compound & symmetry & case & functional & remark & bulk modulus [GPa] & experimental value \\
\hline
MgCdZnTe3 & P3m1 & - & PET-OMAD-S+D3(BJ) (machine-learned potential) & - & 45 & - \\
SrMgGe & F-43m & keeping the CaMgGe lattice & vdW-DF-cx & - & 55 & - \\
Ga4AlP5 & I-4m2 & - & GFN1-xTB (tight binding) & - & 69 & - \\
fluorite-type CoSi2 & Fm-3m & - & GGA-PBEsol & - & 189 & CoSi2 (Fm-3m): bulk modulus 158 GPa (298 K, 660 A film on Si(100), from fitted C11 and C12, Brillouin scattering) \\
Cu2CdSnO4 & P-3m1 & - & MACE-MPA-0 (machine-learned potential) & - & 99 & - \\
H4NBr & P-43m & - & PET-OMat-S (machine-learned potential) & - & 25 & H4NBr (cubic, Pm-3m): bulk modulus 16.2 GPa (single crystal, 250 K) \\
Ca2TiNiO6 & P4/mmm & - & PET-OMat-S (machine-learned potential) & - & 138 & - \\
SnSiO4 & P21 & - & MACE-MPA-0 (machine-learned potential) & - & 32 & - \\
zinc-blende SnGe & - & - & GGA-PBE & - & 44 & - \\
Ag2GeO3 & Cmc21 & - & SevenNet-l3i5 (machine-learned potential) & - & 56 & - \\
CuAu-I ordered InGaAs2 & - & - & PET-OMAD-S+D3(BJ) (machine-learned potential) & - & 63 & - \\
ScBiO2Se & I4mm & - & MACE-MPA-0+D3(BJ) (machine-learned potential) & - & 73 & - \\
Al3P2As & P3m1 & - & PBE+D3 & - & 79 & - \\
body-centered cubic K & - & - & LDA & - & 4 & bulk modulus 3.1 GPa (293 K) \\
Co3NiTi2 & Amm2 & - & SevenNet-l3i5 (machine-learned potential) & doubtful: it relaxed to a cell whose proportions differ from the given one's by over 8% & 192 & - \\
tetragonal rutile VO2 & - & - & PET-OMat-S (machine-learned potential) & doubtful: it relaxed to a cell whose proportions differ from the given one's by over 8% & 224 & VO2 (monoclinic M1, P21/c): bulk modulus 213 GPa (300 K, high-pressure powder XRD) \\